1. ordered Ta$_{0.75}$Nb$_{0.25}$ (No. 225): optB88-vdW B$_0$ 190 GPa
2. ordered Cd$_{0.25}$Hg$_{0.5}$Zn$_{0.25}$S (No. 38): SevenNet-l3i5 (machine-learned potential) B$_0$ 53 GPa
3. Mg2Cd2HgS5 (R3m): PBEsol B$_0$ 60 GPa
4. ordered K$_2$Hf$_{0.5}$Zr$_{0.5}$F$_6$ (No. 5): SevenNet-l3i5 (machine-learned potential) B$_0$ 40 GPa
5. TaN (No. 109): r2SCAN B$_0$ 359 GPa [measured: TaN (phase not stated): bulk modulus = 288 GPa]
6. CsRbNaScF$_6$ (No. 216): PBEsol B$_0$ 40 GPa
7. ordered Mg$_{0.25}$Zn$_{0.75}$ (No. 194): PBE B$_0$ 60 GPa
8. Mn$_3$Co$_2$IrGe$_6$ (No. 65): MACE-MPA-0 (machine-learned potential) B$_0$ 141 GPa
9. B$_{12}$AsP (No. 160): PBEsol B$_0$ 197 GPa
10. zinc-blende GaSb (F-43m): PBEsol (remark: doubtful: the k-mesh, or the interpolation on it, may be too coarse) B$_0$ 44 GPa [measured: bulk modulus = 57 GPa]
11. rocksalt CdO: PBEsol B$_0$ 146 GPa [measured: bulk modulus = 147 GPa (powder, high-pressure X-ray diffraction)]
12. CdMnTe$_2$ (No. 31): PET-OMat-S (machine-learned potential) (remark: not the ground state) B$_0$ 37 GPa [measured: Cd0.5Mn0.5Te (alloy, zincblende, F-43m): bulk modulus = 40 GPa (ultrasonic)]
13. Al2AsSb (P3m1): MACE-MPA-0 (machine-learned potential) B$_0$ 61 GPa
14. Y2AsPO8 (I-4m2): PBE B$_0$ 126 GPa
15. Ta5NbC2N4 (Imm2): PET-OMat-S (machine-learned potential) B$_0$ 292 GPa
16. ordered Sn$_{0.125}$Ge$_{0.875}$ (No. 215): GFN1-xTB (tight binding) B$_0$ 69 GPa
17. ordered ZnS$_{0.6}$Se$_{0.2}$Te$_{0.2}$ (No. 44): Stillinger-Weber (force field) B$_0$ 89 GPa
18. Hf$_6$W$_6$BiSb$_3$ (No. 146): PET-OMAD-S (machine-learned potential) B$_0$ 172 GPa
19. ordered In$_{0.5}$Ga$_{0.5}$Se$_{0.5}$Te$_{0.5}$ (No. 8): PET-OMAD-S+D3(BJ) (machine-learned potential) (remark: doubtful: it relaxed to a cell whose proportions differ from the given one's by over 8%) B$_0$ 43 GPa
20. ordered K$_{0.5}$Na$_{0.5}$H (No. 123): PBE B$_0$ 18 GPa
21. Ta$_2$NbW$_3$C$_5$ (No. 1): PET-MAD-S 1.6 (machine-learned potential) B$_0$ 302 GPa
22. WSiC$_2$ (No. 186): PBE B$_0$ 220 GPa
23. ordered BiSb$_3$Se$_{0.5}$S$_{0.5}$Te$_5$ (No. 6): PET-OMAD-S+D3(BJ) (machine-learned potential) B$_0$ 48 GPa
24. In$_4$Al$_2$As$_5$N (No. 8): PET-MAD-S 1.6 (machine-learned potential) B$_0$ 66 GPa